Computed values

| formula | space group | method | average volume per atom [Å^3/atom] | observed |
|---|---|---|---|---|
| TaNb2Mn3 | No. 123 | PET-OMat-S (machine-learned potential) | 14.4 | - |
| W3SiO8 | No. 71 | PET-OMAD-S (machine-learned potential) | 10.1 | - |
| Ag2UF8 | No. 139 | PBEsol | 15.9 | - |
| PtCu4Ag | No. 12 | PBEsol | 12.9 | - |
| SrPb2TeSe2 | No. 44 | PET-MAD-S 1.6 (machine-learned potential) | 31.9 | - |
| SnSe3 | No. 11 | r2SCAN | 28.8 | - |
| AlBr3 | No. 12 | r2SCAN+D3(BJ) | 26.9 | AlBr3 (P21/c): volume = 33.86 Å³/atom (diffraction) |
| LiSiGeAs3 | No. 9 | r2SCAN | 22.2 | - |